Simulation summary

Task: estimate the PBEsol result for tetragonal BaAg$_{2}$GeS$_{4}$ (#121) (+2% biaxial strain parallel to (001)) (remark: doubtful: the gap is so narrow that the bands may be inverted).
Answer: harmonic average of the effective mass of holes over crystal directions 0.465 m₀

Q: What does PBE give for monoclinic CaSc$_{2}$ZrO$_{6}$ (#14)?
A: The harmonic average of the effective mass of holes over crystal directions is 1.202 m₀.

Q: What does revPBE+D3 give for monoclinic Ga$_{2}$AsP (#8) (+2% [001] uniaxial strain, lateral dimensions fixed)?
A: The harmonic average of the effective mass of holes over crystal directions is 0.182 m₀.

Task: estimate the GLLB-SC result for monoclinic HfZrTi$_{2}$O$_{8}$ (#8) (under +3.38% shear between [010] and [100]) (remark: doubtful).
Answer: harmonic average of the effective mass of holes over crystal directions 6.164 m₀

Q: What does PBE give for monoclinic GeSiO$_{4}$ (#5) (+0.75% biaxial strain parallel to (001)) (remark: doubtful)?
A: The harmonic average of the effective mass of holes over crystal directions is 3.485 m₀.

Q: What does r2SCAN give for orthorhombic Sr$_{2}$SnS$_{4}$ (#40) (uniaxially strained by +1% along [100]) (remark: doubtful)?
A: The harmonic average of the effective mass of holes over crystal directions is 1.361 m₀.

Q: What does r2SCAN give for orthorhombic TiSO$_{5}$ (#62) (+1.6% (001) biaxial strain, out-of-plane dimension fixed) (remark: doubtful)?
A: The harmonic average of the effective mass of holes over crystal directions is 1.696 m₀.

Task: estimate the r2SCAN result for 2H-WSe$_{2}$ (-0.75% biaxial strain parallel to (0001)).
Answer: harmonic average of the effective mass of holes over crystal directions 0.877 m₀
Experimentally, WSe2 (monolayer, P63/mmc) has a hole mass of 0.45 m_e (monolayer, temperature dependence of Shubnikov-de Haas oscillation amplitude).

Task: estimate the PBE result for Ce3HfO8 (P4/mmm) (at 3 GPa) (remark: doubtful).
Answer: harmonic average of the effective mass of holes over crystal directions 1.487 m₀

Task: estimate the PBEsol result for tetragonal HfZr$_{2}$SiO$_{8}$ (#121) (fixed HfZr$_{2}$TiO$_{8}$ cell).
Answer: harmonic average of the effective mass of holes over crystal directions 2.026 m₀

Task: estimate the PBE result for a nanosheet of SiF$_{4}$ (remark: doubtful).
Answer: harmonic average of the effective mass of holes over crystal directions 4.705 m₀

Task: estimate the r2SCAN+rVV10 result for tetragonal ZrTiO$_{4}$ (#115) (remark: doubtful).
Answer: harmonic average of the effective mass of holes over crystal directions 1.624 m₀